* HfTi2 (C2/m), (110) surface, 8.8 Å film: DFT-LDA (remark: doubtful: it includes the strain energy of another functional's geometry) surface energy 2.1 J/m2
* In4GaAs5 (R3m), (11-20) surface, 8.5 Å film: DFT (PBEsol) ionization energy 4.9 eV
* tetragonal TaSi2 (I4/mmm), (001) slab, 8.2 Å film: CHGNet 0.3.0 (machine-learned potential) surface energy 0.7 J/m2
* monoclinic TaW2Si6 (C2/m): DFT (r2SCAN) ΔH_f -0.3 eV atom⁻¹
* triclinic SeS5 (P1): rSCAN (remark: doubtful: it includes the strain energy of another functional's geometry) ΔH_f 0.0 eV atom⁻¹
* rhombohedral NbSiC2 (R3m), neutral C vacancy defect (next to 1 Nb and 3 Si), 28-atom cell: LAK electronic density of states near the Fermi level (within about 0.4 eV) 0.358 states/eV per atom
* Y5Pb3 (P63/mcm): DFT (r2SCAN) electronic density of states near the Fermi level (within about 0.4 eV) 0.558 states/eV per atom
* TiO2 (P6222), (11-20) surface, 6.7 Å film: hybrid DFT (HSE06) electron affinity χ 3.6 eV; vs measured: TiO2 (phase not stated): electron affinity 4.1 eV (from conduction band minimum versus vacuum)
* cubic spinel Cd2SnO4, neutral Sn vacancy defect, 28-atom cell, from the pure elements: DFT (r2SCAN) ΔE_f 10.3 eV
* rhombohedral ordered AlTe0.5Se0.5 (R3m), ultrathin sheet, 3 layers: r²SCAN+D3(BJ) (remark: doubtful) ionization energy 5.5 eV
* trigonal ordered Mg0.25Zn0.75O (P3m1), neutral Mg vacancy defect, 32-atom cell: DFT-LDA average outward relaxation of the first-neighbor shell around the defect 0.179 angstrom, maximum host-atom displacement 0.212 angstrom
* tetragonal ordered RbTa0.5Nb0.5O3 (I4mm): optB86b-vdW (remark: doubtful) hole effective mass (harmonic mean over directions) 1.623 m₀
* NbOI2 (C2), Ta substituting for Nb, 25% Ta: r²SCAN+D3(BJ) unit-cell parameter a 15.45 angstrom, unit-cell parameter b 3.876 angstrom, unit-cell parameter c 7.518 angstrom, mean dopant-site bond length (CN = 2) 1.937 angstrom, change in cell volume per atom -0.520 %
* monoclinic ordered In0.125Ga0.5Al0.375Sb0.5As0.5 (Pm): hybrid DFT (HSE06) theoretical band-gap energy 0.8 eV
* antifluorite Li2Se: HSE06@PBE theoretical band-gap energy 3.8 eV
* trigonal ZrTaAlC (P-3m1), Pb on the Al site, 12.5% Pb: DFT (PBEsol) electronic density of states near the Fermi level (within about 0.4 eV) 0.357 states/eV per atom
* monoclinic Au2PTe3I2 (Pm), Se on the Te site (site 3 of 3), under -1% of biaxial strain in the (001) plane (on the ordered crystal's own axes), 8.33% Se: DFT (PBE) (remark: doubtful) electronic density of states near the Fermi level (within about 0.4 eV) 0.343 states/eV per atom
* monoclinic ZrTa2C3 (P2/m), neutral Ta vacancy defect (site 1 of 3), 24-atom cell: DFT (r2SCAN) average outward relaxation of the first-neighbor shell around the defect 0.108 angstrom, maximum host-atom displacement 0.159 angstrom
* cubic PtSiS (P213), (001) slab, 5.8 Å film: vdW-DF-cx electron affinity χ 4.8 eV
* ZrSnSe4 (P2/m): PBE+D3(BJ) unit-cell parameter a 5.980 angstrom, unit-cell parameter b 3.770 angstrom, unit-cell parameter c 6.711 angstrom, D_calc 5.776 g/cm³, average nearest-neighbor distance 2.698 angstrom, angle β between the conventional lattice vectors a and c 92.16 degrees
* Ta2O5 (Cmmm), (010) surface, 6.6 Å film: DFT (PBE) theoretical band-gap energy 1.9 eV; vs measured: bulk Ta2O5 (phase not stated): band gap 4.2 eV (300 K)
* BN (P-6m2), sheet, 3 layers: HSE06@PBE theoretical band-gap energy 5.7 eV; vs measured: BN (P-6m2): optical gap 5.83 eV (film, 1 layer, UV-vis absorption)
* VFe (Pm-3m), (110) surface, 8.0 Å film: PET-OMat-S (machine-learned potential) surface energy 2.4 J/m2
* monoclinic ordered Cd0.75Zn0.25Te (Cm), (010) slab, 4.5 Å film: DFT (r2SCAN) ionization energy 5.8 eV